Li2AgHgF8 (space group P-1) by r2SCAN -> calculated smallest direct gap 0.92 eV, calculated band gap with SOC 0.84 eV
Ca2GeO4 (space group P21/c, no. 14) by HSE06 -> calculated smallest direct gap 5.54 eV, calculated band gap with SOC 5.54 eV
CsHg2InBr4 (space group P1, no. 1) by HSE06 -> calculated smallest direct gap 3.05 eV, calculated band gap with SOC 2.89 eV, calculated minimum direct band gap with spin-orbit coupling 3.03 eV
In2HfI2Cl4 (space group C2/m, no. 12) by HSE06 -> calculated smallest direct gap 3.35 eV, calculated band gap with SOC 2.78 eV, calculated minimum direct band gap with spin-orbit coupling 3.22 eV
ZnZrO3 (space group R-3c, no. 167) by HSE06 -> calculated smallest direct gap 5.41 eV, calculated band gap with SOC 5.36 eV
C12H11Cl2N3Zn (space group P-1, no. 2) by HSE06 -> calculated smallest direct gap 2.07 eV, calculated band gap with SOC 2.01 eV
cubic double perovskite Ba2YbTaO6 by HSE06 -> calculated smallest direct gap 5.02 eV
SnS (space group Fddd, no. 70) by HSE06 -> calculated smallest direct gap 0.62 eV, calculated band gap with SOC 0.46 eV, calculated minimum direct band gap with spin-orbit coupling 0.60 eV; vs observed: SnS (orthorhombic puckered-layer (Pmcn), Pnma): smallest direct gap = 1.28 eV (300 K, polarized reflection/transmission); SnS (orthorhombic, Pnma): band gap = 1.1 eV (approximate)
OsBr2Cl2 (space group Cmmm) by HSE06 -> calculated smallest direct gap 1.90 eV
Sn2SbCl7 (space group C2/c, no. 15) by r²SCAN+rVV10 -> calculated smallest direct gap 3.37 eV, calculated band gap with SOC 3.19 eV
Ba2GdAg5Se6 (space group C2/m) by HSE06 -> calculated smallest direct gap 2.08 eV
YSiTe3 (space group P-31m) by GW (G0W0@r²SCAN) -> calculated smallest direct gap 2.09 eV, QP weight at the VBM 0.77, spectral weight of the quasiparticle peak at the CBM 0.78, calculated band gap with SOC 1.65 eV, calculated minimum direct band gap with spin-orbit coupling 1.93 eV